- LaCoPdSb2 (lanthanum cobalt palladium antimonide) (P4/nmm), (110)-oriented surface, slab thickness = 4.5 Å: r2SCAN+rVV10 work function φ 3.87 eV
- Mn5Ni (P-62m), (10-10) surface, 3.7 Å film: r²SCAN work function φ 4.42 eV
- tin monoarsenide (SnAs) (P6_3/mmc), (10-10)-oriented surface, slab thickness = 10.3 Å: HSE (remark: doubtful: it includes the strain energy of another functional's geometry) surface energy per unit area 0.53 J/m2
- YIrSi3 (yttrium iridium silicide) (I4mm), (100)-oriented surface, slab thickness = 4.2 Å: PET-MAD-S 1.6 (machine-learned potential) surface energy per unit area 1.41 J/m2
- NbCrGaC (P63mc), (11-20) surface, 6.0 Å film: r²SCAN surface energy per unit area 2.45 J/m2
- Ga2In4P3As3 (P-4m2), neutral In vacancy (V_In) (site 2 of 2), pure-element reservoirs, 24-atom supercell: GGA-PBEsol E_f 3.12 eV
- K2S2O5 (P2_1/m): SevenNet-l3i5 (machine-learned potential) V/N 18.7 A^3/atom [measured: volume = 17.50 Å³/atom (diffraction)]
- CsCl-type ruthenium monosilicide, Ca replacing Ru (Ca_Ru), 1/16 substitution: PET-OMat-S (machine-learned potential) substitution energy 4.01 eV
- CoPd2Pt2Ni4 (Imm2): HSE (remark: doubtful: it includes the strain energy of another functional's geometry) energy relative to the composition-weighted average of CoPt4Ni4 and CoPd4Ni4 in their I4/mmm forms -5.464 meV atom⁻¹
- Ca3AuAl3Ge2 (calcium gold aluminum germanide) (P31m), neutral Al vacancy (V_Al), pure-element reservoirs, 27-atom supercell: r²SCAN E_f 1.29 eV
- Ir2YO6 (iridium yttrium oxide) (P-31m): HISS maximum local spin moment 0.834 Bohr magnetons
- ordered Mg0.5Hg0.25Zn0.25Se0.75S0.25 (Cm): GGA-PBEsol computed E_gap 1.20 eV